{"compound": "W3ReSe8", "space_group": "P-6m2", "system": "+1.6% uniaxial strain along [11-20], other dimensions held", "method": "LDA", "density of states within about 0.4 eV of the Fermi level [states/eV per atom]": 0.257, "largest spin moment on one atom [μB]": 0.000}
{"compound": "SiTe3O", "space_group": "No. 8", "method": "rev-vdW-DF2", "density [g/cm³]": 5.440, "mean distance to the nearest neighbour [Å]": 2.436, "lattice constant a [Å]": 15.21, "lattice constant b [Å]": 3.690, "lattice constant c [Å]": 9.697, "β of the conventional cell [°]": 106.8}
{"compound": "PtSe2", "system": "sheet", "method": "HSE06", "electron affinity [eV]": 4.22}
{"compound": "YSc2In2N5", "space_group": "No. 8", "method": "LDA", "remark": "doubtful: it includes the strain energy of another functional's geometry", "formation energy [eV per atom]": -1.51}
{"compound": "Ga5P3As2", "space_group": "No. 160", "method": "PBEsol", "hole mass (harmonic mean over directions) [m_e]": 0.154}
{"compound": "zincblende SnC", "method": "SevenNet-0 (machine-learned potential)", "Vickers hardness (empirical estimate) [GPa]": 11.09, "longitudinal speed of sound in a polycrystal [km/s]": 6.216, "transverse speed of sound in a polycrystal [km/s]": 3.336, "elastic Debye temperature [K]": 436.1}
{"compound": "GeSe2", "space_group": "No. 122", "system": "+1.5% uniaxial strain along [001]", "method": "PBEsol", "remark": "without LO-TO splitting", "highest zone-center phonon frequency [cm⁻¹]": 282}
{"compound": "NaO", "space_group": "No. 71", "system": "-3.6% biaxial strain in the (010) plane, other dimensions held", "method": "r2SCAN+D3(BJ)", "hole mass (harmonic mean over directions) [m_e]": 2.583, "energy relative to the unstrained cell [meV/atom]": 15.04, "mean in-plane stress, positive in tension [GPa]": -5.560}
{"compound": "Ge", "space_group": "No. 139", "measured": "Ge (Fd-3m): shear modulus = 54.6 GPa, Young's modulus = 128 GPa", "method": "GFN1-xTB (tight binding)", "shear modulus (Hill average) [GPa]": 26.72, "Young's modulus (Hill average) [GPa]": 70.54, "elastic constant C11 [GPa]": 94.48, "elastic constant C12 [GPa]": 49.35, "elastic constant C13 [GPa]": 46.92, "elastic constant C33 [GPa]": 113.4}
{"compound": "Zn2SeTe", "space_group": "No. 156", "system": "-2.4% uniaxial strain along [0001]", "measured": "unstrained ZnSe0.5Te0.5 (alloy, F-43m): band gap = 2.12 eV", "method": "PBE+D3(BJ)", "calculated band gap [eV]": 0.82}
{"compound": "SnGe5", "space_group": "No. 12", "system": "+0.5% biaxial strain in the (001) plane", "method": "GFN1-xTB (tight binding)", "volume [Å³ per atom]": 25.6}
{"compound": "antifluorite Be2C", "measured": "volume = 6.77 Å³/atom (diffraction)", "method": "AM05", "volume [Å³ per atom]": 6.7}
{"compound": "1T-TiSSe", "space_group": "No. 156", "method": "optB88-vdW", "remark": "without LO-TO splitting", "highest zone-center phonon frequency [cm⁻¹]": 345}
{"compound": "ZrNbSiGe", "space_group": "No. 25", "method": "PBEsol", "formation energy [eV per atom]": -0.49}
{"compound": "NaTiAs", "space_group": "No. 129", "method": "PET-OMat-S (machine-learned potential)", "lowest optical phonon at the zone centre (negative if imaginary) [cm⁻¹]": 117.6}
{"compound": "TlI", "system": "sheet, +0.5% biaxial strain in its plane", "method": "LDA", "hole mass (harmonic mean over directions) [m_e]": 0.258, "energy relative to the unstrained cell [meV/atom]": 0.331, "mean in-plane stress, positive in tension [N/m]": 0.185}